crystal & space group & case & theory & remark & result & measured \\
\hline
NaCa2Ta3O10 & P4/mmm & - & SevenNet-l3i5+D3(BJ) (machine-learned potential) & - & volume per atom 14.3 A^3/atom & - \\
MgTiN2 & P63/mmc & - & SevenNet-l3i5 (machine-learned potential) & - & volume per atom 10.1 A^3/atom & - \\
WMo3S6Te2 & Imm2 & - & r2SCAN+rVV10 & - & effective mass of electrons 0.51 m0 & - \\
Li2CO3 & P6_3/m & - & revPBE+D3 & - & calculated Eg 5.04 eV & Li2CO3 (C2/c): optical gap 7.5 eV (roughly, between 7.1 and 7.6 eV by the onset's assumed shape, at 295 K, by reflection electron energy loss spectroscopy) \\
MnMoGa2 & P2_1/m & - & DFT-PBE & - & E_form -0.04 eV/atom & - \\
ordered Cd0.5Zn0.5 & P-6m2 & - & r2SCAN+D3(BJ) & - & volume per atom 17.5 A^3/atom & - \\
Hf6CoBi2 & P-62m & biaxially strained by +1.5% in the (0001) plane & PET-OMAD-S (machine-learned potential) & - & strain energy 3.473 meV atom⁻¹; direction-averaged in-plane stress σip (positive for tension) 2.052 GPa & - \\
HfZr2SiO8 & Cmm2 & - & MACE-MPA-0 (machine-learned potential) & - & E_form -3.27 eV/atom & - \\
FeCo7 & P4/mmm & - & DFT-PBEsol & - & density of electronic states g(E) within roughly 0.2 eV on either side of the Fermi level 1.025 states/eV per atom; spin polarisation in the vicinity of the Fermi level -70.38 %; maximum atom-resolved spin moment 2.668 μB & - \\
W7Nb & P-4m2 & uniaxially strained by -0.8% along [100] & DFT-PBE & doubtful & density of electronic states g(E) within roughly 0.2 eV on either side of the Fermi level 0.444 states/eV per atom & - \\
ordered Mg0.375Zn0.625S0.125Se0.875 & Pm & biaxially strained by -3% in the (010) plane & DFT-PBE & - & lattice parameter a 7.958 angstrom; b-axis lattice constant 4.203 angstrom; length of lattice vector c 11.92 angstrom; crystallographic density Dx 4.349 g/cc; mean NN distance 2.438 angstrom; shortest bond length from Se to its first coordination sphere 2.436 angstrom & - \\
VWSSe3 & P3m1 & - & DFT-PBE & - & net spin moment 0.14 μ_B/atom & - \\
BiPd & Cmc2_1 & uniaxially strained by +1.5% along [100] & LAK & - & density of electronic states g(E) within roughly 0.4 eV on either side of the Fermi level 0.443 states/eV per atom & - \\
K5NaSe3 & P-62m & - & DFT (LDA) & doubtful: it includes the strain energy of another functional's geometry & E_form -0.94 eV/atom & - \\
Ni2In-type Mn2Sn & - & uniaxially strained by +1% along [1-100] & DFT-PBE & - & net spin moment 2.01 μ_B/atom & unstrained Mn2Sn (P63/mmc): saturation moment per atom 0.9 μB \\
Na3LiCl4 & P-43m & - & PBE0@PBE & - & calculated Eg (direct) 7.029 eV & - \\
InGa3Al2N6 & Cm & - & DFT-PBE & - & volume per atom 12.0 A^3/atom & - \\
ZrPd5 & F-43m & - & DFT-PBE & - & E_form -0.42 eV/atom & - \\
β-Y2Si2O7 & C2/m & biaxially strained by -2% in the (100) plane & DFT-r2SCAN & - & calculated Eg 5.36 eV & - \\
ScTaO4 & Cmmm & - & DFT-PBEsol & doubtful & effective mass of electrons 0.83 m0 & - \\
ordered ZnS0.625Se0.375 & P3m1 & - & PBE+D3(BJ) & - & volume per atom 20.7 A^3/atom & - \\
Cs2InScBr6 & Fm-3m & - & DFT-r2SCAN & - & Poisson's ratio νH in the Hill approximation 0.335 & - \\
ordered In0.25Ga0.25Al0.5As0.75Sb0.25 & P2_1 & pressurized to 3 GPa & DFT-PBEsol & - & calculated Eg 0.75 eV & - \\
ZnGeN2 & P-6m2 & - & rev-vdW-DF2 & - & E_form 0.63 eV/atom & - \\